Computed values

zincblende cadmium monosulfide by MACE-MPA-0+D3(BJ) (machine-learned potential) → volume 25.3 Å³/atom; vs observed: volume = 24.81 Å³/atom (diffraction)